Simulation summary

| Compound | Symmetry | Case | Functional | Volume [Å³ per atom] | experiment |
|---|---|---|---|---|---|
| InSbSeTe2 | R3m | -1.5% biaxial strain in the (0001) plane | PBE+D3(BJ) | 28.7 | - |
| HfN2W | P-6 | -1.5% biaxial strain in the (0001) plane | PET-OMat-S (machine-learned potential) | 11.4 | - |
| LaLuN2 | P4/mmm | - | AM05 | 15.9 | - |
| 4H-Cu | - | - | GFN1-xTB (tight binding) | 14.0 | Cu (Fm-3m): volume = 11.49 Å³/atom (180 K, diffraction) |
| Cd5S2SeTe2 | R3m | -2.25% uniaxial strain along [0001] | LDA | 28.0 | - |
| AsCd2P3Sn2 | Cm | - | PBE | 27.1 | - |
| WC-type NNb | - | - | PET-OMAD-S (machine-learned potential) | 10.7 | volume = 10.44 Å³/atom (diffraction) |
| AlGaIn2P4 | Fmm2 | - | PBE | 23.5 | - |
| O5TlV2 | Pmn2_1 | - | PBE+U | 16.5 | - |
| 2H-AlN | - | +1% uniaxial strain along [0001] | PBEsol | 10.5 | unstrained AlN (P63mc): volume = 10.43 Å³/atom (diffraction) |
| AlSb | F-43m | +1.6% biaxial strain in the (001) plane | PBEsol+D3(BJ)-ATM | 28.8 | unstrained AlSb (F-43m): volume = 28.86 Å³/atom (diffraction) |
| ErSi2 | P6/mmm | - | CHGNet 0.3.0 (machine-learned potential) | 18.8 | - |
| quartz-type GeO2 | - | - | rigid-ion Morse (force field) | 16.6 | volume = 13.53 Å³/atom (diffraction) |
| Ba2O6PbTi | P4/mmm | - | PBEsol | 14.1 | - |
| smithsonite (ZnCO3) | R-3c | +0.8% biaxial strain in the (0001) plane | MACE-MPA-0 (machine-learned potential) | 10.0 | unstrained ZnCO3 (R-3c): volume = 9.39 Å³/atom (diffraction) |
| N2TaTi | P-6m2 | at 8 GPa | LDA | 9.5 | - |
| MoRe | P3m1 | at 8 GPa | PET-OMAD-S (machine-learned potential) | 14.7 | - |
| monoclinic AlNbO4 | C2/m | - | SevenNet-l3i5 (machine-learned potential) | 12.2 | - |
| Cd2SSe | P3m1 | - | PBE | 27.7 | - |
| YZrPt4 | F-43m | at 15 GPa | PBEsol | 16.6 | - |
| N8SiTi5 | F-43m | +1% biaxial strain in the (001) plane | PET-MAD-S 1.6 (machine-learned potential) | 10.5 | - |
| O8Ti3W | P2/m | - | PET-OMat-S (machine-learned potential) | 11.1 | - |
| HfO6Pb2Zr | Fm-3m | - | PBEsol | 14.0 | - |
| AgAu3Pd4 | C2/m | +3% biaxial strain in the (100) plane | MACE-MPA-0 (machine-learned potential) | 17.0 | - |
| ZnCo | Pm-3m | - | PET-OMat-S (machine-learned potential) | 11.9 | - |
| Pb2SSe | C2/m | - | PW91 | 28.8 | - |
| RhCu3Al8 | C2 | -1.2% biaxial strain in the (001) plane | MACE-MPA-0 (machine-learned potential) | 14.9 | - |
| Mo3S4Te4W | P3m1 | -0.75% uniaxial strain along [11-20] | rev-vdW-DF2 | 21.4 | - |
| CdGeTe4Tl2 | I-42m | - | PBE | 33.5 | volume = 31.08 Å³/atom (175 K, diffraction) |
| GdN | Fm-3m | at 12 GPa | SevenNet-l3i5 (machine-learned potential) | 14.5 | GdN (Fm-3m) at ambient pressure: volume = 15.62 Å³/atom (diffraction) |
| ZrGeHf2O8 | P3 | at 8 GPa | r2SCAN | 19.3 | - |
| Al2C4Ti3W3 | P-3m1 | - | PBE | 12.4 | - |